## MgMnO2 (P21/m), +1.5% shear strain between [100] and [010]
HSEsol results
calculated direct band gap: 3.729 eV
maximum atom-resolved spin moment: 4.521 μ_B

## Au2Ga2La3 (C2/m)
PBEsol results
DOS within ~0.2 eV of EF: 0.862 states/eV per atom

## CRhY (P42/mmc), on the lattice of YCoC
LDA results
DOS within ~0.2 eV of EF: 0.479 states/eV per atom

## LiAg2TaSe4 (I-4), -4.5% uniaxial strain along [100]
PBEsol results
remark: doubtful
electron effective mass m*: 0.73 m_e

## LaIrSn2 (Cmcm)
PBEsol results
lowest zone-centre optic mode frequency (negative when imaginary): -40.46 1/cm

## ordered Sn0.5Ge0.5Se2 (C2/m)
r2SCAN+rVV10 results
density ρ: 5.583 g/cc
b-axis lattice constant: 3.714 Å
cell parameter along the c axis: 6.451 Å
lattice angle β of the conventional cell: 100.1 deg
mean bond length between the Ge site and its 6 nearest neighbours: 2.587 Å

## V2Cu (Fmmm)
MACE-MPA-0 (machine-learned potential) results
mean atomic volume: 12.8 Å^3/atom

## C6Nb2Ta3W (P3m1)
PBEsol results
E_f: -0.52 eV/atom

## AgCl6CoRb2 (P-3m1)
B3LYP results
calculated band gap: 2.75 eV

## MgPbSSe (R3m)
PBEsol results
bulk modulus B: 63 GPa

## Br6C18 (Fdd2), at 3 GPa
evGW@r2SCAN results
calculated direct band gap: 2.618 eV

## InZn8 (I4/mmm)
r2SCAN results
mean atomic volume: 15.6 Å^3/atom

## Al2Co2Ga2Mn (P-4m2)
PBEsol results
mean atomic volume: 12.9 Å^3/atom

## KNaMnH6 (F-43m)
rSCAN results
remark: doubtful: it includes the strain energy of another functional's geometry
E_f: -0.18 eV/atom

## Gd2PdAl4Si2 (I4/mmm)
PBEsol results
DOS within ~0.2 eV of EF: 0.408 states/eV per atom
degree of spin polarisation around EF: -21.55 %
maximum atom-resolved spin moment: 6.796 μ_B

## S4TiW (P-6m2)
r2SCAN+D3(BJ) results
bulk modulus B: 56 GPa

## CaIn2Pb (P4/mmm)
r2SCAN results
single-crystal elastic constant C13: 32.18 GPa
single-crystal elastic constant C33: 64.41 GPa
single-crystal elastic constant C44: 18.62 GPa
ν_VRH: 0.316
polycrystalline longitudinal sound velocity: 3.018 km s⁻¹
transverse sound velocity vt of the polycrystalline aggregate: 1.567 km s⁻¹

## La2TiZnAs2O2 (P-4m2), -1.5% uniaxial strain along [100]
PBEsol results
DOS within ~0.2 eV of EF: 0.530 states/eV per atom
elastic strain energy: 1.687 meV atom⁻¹
uniaxial stress (tension positive): -1.985 GPa

## 2H-TaSe2 (P63/mmc), -2.4% uniaxial strain along [1-100]
HSE06+D3(BJ) results
mean atomic volume: 20.4 Å^3/atom
experimental value: unstrained TaSe2 (P63/mmc): volume = 21.58 Å³/atom (diffraction)

## BaAuCdGe2 (I-4m2)
TM results
DOS within ~0.2 eV of EF: 0.283 states/eV per atom

## Bi3S4 (R-3m)
vdW-DF3-opt2 results
mean atomic volume: 26.0 Å^3/atom

## Mn4Ti5W (P4/mmm), at 4 GPa
sX-LDA results
DOS within ~0.2 eV of EF: 0.697 states/eV per atom

## ordered K0.5Na0.5SrCl3 (R3), -2.4% biaxial strain in the (10-10) plane
HSE06 results
electron effective mass m*: 0.44 m_e

## AlAs3Ga2 (Cmc21), Cmc21 order with 44% unlike pairs
MACE-MPA-0 (machine-learned potential) results
energy per atom referenced to the Cmc21-ordered phase with 33% unlike pairs: -0.316 meV atom⁻¹